According to PBE+U, Nb2WHfO8 in C2/m has an electronic density of states near the Fermi level (within about 0.4 eV) of 0.529 states/eV per atom.
At the DFT (PBE) level, PtPdSe2S2 in P21/c (-0.8% biaxial strain in the (001) plane) (remark: doubtful: it relaxed to a cell whose proportions differ from the given one's by over 8%) shows an average volume per atom of 23.4 Å³ per atom.
At the DFT (PBEsol) level, B2 HfCo shows a maximum local spin moment of 0.740 μ_B.
At the DFT (PBE) level, Au3Cu2Ag3 in P-4m2 shows an average volume per atom of 16.5 Å³ per atom.
According to DFT (PBEsol), Sn2ZrSiO6 in Amm2 has a theoretical electronic band gap of 1.89 eV.
According to rev-vdW-DF2, FeCl2 in C2/m (+1.5% uniaxial strain along [010]) (remark: not the ground state) has a d_max from Cl to its first coordination shell of 2.458 Å.
According to PBEsol+D3, In2AlN3 in P3m1 (+2% biaxial strain in the (0001) plane) has a directional harmonic mean hole mass ⟨1/m_h*⟩⁻¹ of 0.257 m0, a strain-induced change in total energy of 8.883 meV per atom and an average in-plane stress (tensile positive) of 4.911 GPa.
At the DFT-LDA level, TiVO4 in Cmmm (+2% biaxial strain in the (001) plane) (remark: doubtful: the average over energy may be far from the value at the Fermi level itself, and can even change the other way) shows an electronic density of states near the Fermi level (within about 0.2 eV) of 0.469 states/eV per atom.
According to DFT (PBE), Li6NBr3 in I4/m (-3% uniaxial strain along [100]) has an average volume per atom of 17.7 Å³ per atom. As measured, unstrained Li6NBr3 (Fm-3m) has a volume of 17.59 Å³/atom (diffraction).
According to DFT (PBE), Ag6PbO5 in I4mm has an average volume per atom of 16.6 Å³ per atom.
According to DFT (PBE), Sb2Ga3P5 in R3m has an electronic density of states near the Fermi level (within about 0.2 eV) of 0.270 states/eV per atom.
At the GFN1-xTB (tight binding) level, AlB5N4P2 in Cm shows an average volume per atom of 11.4 Å³ per atom.
At the r2SCAN meta-GGA level, GaB2N2As in P3m1 shows an average volume per atom of 10.4 Å³ per atom.
At the r2SCAN meta-GGA level, ordered BaZr0.5Ti0.5O3 in P4/mmm (-1.6% uniaxial strain along [110]) shows a cell length a of 4.096 Å, a lattice parameter c of 8.200 Å, a mass density of 6.154 g/cc, a mean nearest-neighbor separation of 2.177 Å, a d_min(O–first shell) of 1.952 Å and a d_max from O to its first coordination shell of 2.148 Å.
At the Stillinger-Weber (force field) level, ordered ZnSe0.5Te0.5 in P3m1 (+1% uniaxial strain along [0001]) shows a strain-induced change in total energy of 0.748 meV per atom and a uniaxial stress σ (positive in tension) of 0.938 GPa.
At the rigid-ion Morse (force field) level, Li2CaSiO4 in P3121 shows a Hill-averaged shear modulus G_H of 35.23 GPa, a Young's modulus (Voigt–Reuss–Hill average) of 94.26 GPa, an elastic stiffness c11 of 122.6 GPa, an elastic stiffness c12 of 72.28 GPa, an elastic stiffness c13 of 78.41 GPa and an elastic stiffness c33 of 189.7 GPa.
At the HSE06@PBE level, a sheet of WSSe (+1.6% biaxial strain in its plane) (remark: doubtful) shows a valence band maximum below the vacuum level of 5.92 eV.
At the HSE06@PBE level, PtOS in P3m1 shows a theoretical minimum direct band gap of 2.199 eV.
At the AM05 level, pyrophanite (MnTiO3) (-1.5% biaxial strain in the (0001) plane) shows a maximum local spin moment of 4.204 μ_B. When unstrained MnTiO3 (R-3) is measured, the ordered moment is 4.6 μB (for Mn, neutron diffraction).
At the DFT (PBE) level, Sr2CaO3 in P-3m1 (+1.2% biaxial strain in the (0001) plane) shows a cell length a of 3.638 Å, a lattice parameter c of 8.756 Å, a mass density of 4.357 g/cc, a mean nearest-neighbor separation of 2.543 Å, a d_min(Ca–first shell) of 2.499 Å and a d_max from Ca to its first coordination shell of 2.499 Å.
At the DFT (PBEsol) level, GeSnO4 in Cmmm (remark: doubtful) shows an average ε_∞ of 4.647.
At the DFT (PBE) level, ordered CuAl0.5Ga0.5O2 in P-3m1 (-2% biaxial strain in the (0001) plane) shows a strain-induced change in total energy of 9.539 meV per atom.
At the PBE+U level, LiMnTaO4 in P4322 shows a maximum local spin moment of 4.580 μ_B.
According to SevenNet-l3i5+D3(BJ) (machine-learned potential), Ca2GaTaO6 in I4/m has an average volume per atom of 11.7 Å³ per atom.